{"formula": "Fe3Sb", "sg": "#221", "xc": "GGA-PBE", "formation energy from the elements [eV per atom]": 0.12}
{"formula": "ordered In0.5Ga0.5S0.5Se0.5", "sg": "#156", "case": "biaxially strained by -1.5% in the (0001) plane", "xc": "PBE+D3(BJ)", "lattice constant a [Å]": 3.760, "unit-cell edge length c [Å]": 16.17, "ρ [g/cm3]": 4.958, "average distance from each atom to its closest neighbor [Å]": 2.493, "shortest Se–X distance (X in the first shell) [Å]": 2.478, "longest Se bond length in the first coordination shell [Å]": 2.601}
{"formula": "Co6FeMn", "sg": "#123", "xc": "PET-OMat-S (machine-learned potential)", "volume [Å³/atom]": 10.2}
{"formula": "Ga2SbF", "sg": "#187", "xc": "LDA", "DOS within ~0.2 eV of EF [states/eV per atom]": 0.210}
{"formula": "ordered Cd0.5Zn0.5Cl2", "case": "2D sheet", "xc": "revPBE", "calculated E_gap [eV]": 4.38}
{"formula": "ZrW2TiSi4", "sg": "Pm", "case": "+4.5% shear strain between [010] and [001]", "xc": "GGA-PBEsol", "calculated E_gap [eV]": 0.00}
{"formula": "Ga2S2Te", "sg": "#139", "xc": "r²SCAN", "formation energy from the elements [eV per atom]": -0.03}
{"formula": "InTi6Sb", "sg": "#187", "case": "external pressure of 7.5 GPa", "xc": "LDA", "DOS within ~0.2 eV of EF [states/eV per atom]": 1.017}
{"formula": "Pt2TiHg", "sg": "#225", "xc": "r²SCAN", "volume [Å³/atom]": 16.6}
{"formula": "Cu3Au-type Cu3Pt", "xc": "vdW-DF2", "formation energy from the elements [eV per atom]": -0.15, "lab value": "formation enthalpy -43.19 kJ/mol (powder, direct synthesis calorimetry)"}
{"formula": "TiSiN2O", "sg": "Cc", "case": "at 4 GPa", "xc": "GGA-PBEsol", "calculated minimum direct energy gap [eV]": 2.704}
{"formula": "HgAg2SiTe4", "sg": "#121", "xc": "GGA-PBEsol", "volume [Å³/atom]": 30.8}
{"formula": "ordered AlP0.8As0.2", "sg": "#44", "xc": "GGA-PBE", "calculated minimum direct energy gap [eV]": 1.462}
{"formula": "Ga4N3P", "sg": "P-43m", "case": "on the lattice of Al4N3P", "xc": "r²SCAN", "bulk modulus B0 [GPa]": 196}
{"formula": "indium gallium zinc oxide", "sg": "#160", "case": "uniaxially strained by -3% along [11-20], zero transverse strain", "xc": "GGA-PBEsol", "strain energy per atom [meV per atom]": 9.052, "uniaxial normal stress (compression negative) [GPa]": -8.083}
{"formula": "Hg2MgHfSe4", "sg": "P-3m1", "xc": "GGA-PBEsol", "DOS within ~0.2 eV of EF [states/eV per atom]": 0.499}
{"formula": "sodium lutetium sulfide", "sg": "#166", "case": "[1-100]–[11-20] shear strain: +3.6%", "xc": "GGA-PBE", "reciprocal of the direction-averaged inverse hole effective mass [m0]": 0.541, "strain energy per atom [meV per atom]": 3.719, "shear component of the stress tensor [GPa]": 1.502}
{"formula": "Al2CoTa", "sg": "#119", "xc": "vdW-DF-C09", "D(EF) [states/eV per atom]": 0.612, "Fermi-surface average of vF [10⁵ m/s]": 3.177}
{"formula": "zinc metasilicate", "sg": "#8", "case": "uniaxial [001] strain of -2%", "xc": "rigid-ion Morse (force field)", "strain energy per atom [meV per atom]": 1.641, "uniaxial normal stress (compression negative) [GPa]": -2.561}
{"formula": "YNbCu2Si4", "sg": "P4mm", "xc": "PET-MAD-S 1.6 (machine-learned potential)", "formation energy from the elements [eV per atom]": -0.42}
{"formula": "MgCdZn2Si2O8", "sg": "C2", "case": "-1% biaxial strain in the (010) plane", "xc": "PBE0@PBE", "calculated E_gap [eV]": 5.15}
{"formula": "Al2YLaO6", "sg": "#121", "xc": "SCAN", "electron effective mass [m0]": 0.63}
{"formula": "ordered Sn0.2Si0.8C", "sg": "#160", "case": "biaxially strained by +1.5% in the (0001) plane", "xc": "GGA-PBEsol", "electron effective mass [m0]": 0.36}
{"formula": "PdPtTi2Si2", "sg": "#31", "xc": "r²SCAN", "lattice constant a [Å]": 3.785, "unit cell dimension b [Å]": 6.346, "unit-cell edge length c [Å]": 7.366, "ρ [g/cm3]": 8.511, "average distance from each atom to its closest neighbor [Å]": 2.479, "shortest Si–X distance (X in the first shell) [Å]": 2.396}